Simulation summary

compound & symmetry & expt. & functional & bulk modulus [GPa] \\
\hline
rock-salt MgS & Fm-3m & bulk modulus = 78.9 GPa (powder, high-pressure equation of state) & r2SCAN & 80 \\
Zr8O2N3 & R-3m & - & r2SCAN & 179 \\
Hf2Ga3C4 & P63/mmc & - & r2SCAN & 190 \\
Nb2Se & C2/m & - & PBEsol & 134 \\
In4SbTe3 & I4/mmm & - & r2SCAN & 49 \\
ScLa2Si2 & P4/mbm & - & r2SCAN & 71 \\
Pd3Ta2Se8 & Pbam & - & r²SCAN+rVV10 & 35 \\
LaRh5P2 & Immm & - & r2SCAN & 190 \\
Mo7VBr16Cl8 & Cm & - & r²SCAN+U+rVV10 & 14 \\
TcV3B4 & Pmm2 & - & r2SCAN & 302 \\
Pd3S & Cmcm & - & r2SCAN & 126 \\
CrNb2B2 & P4/mbm & - & r2SCAN & 267 \\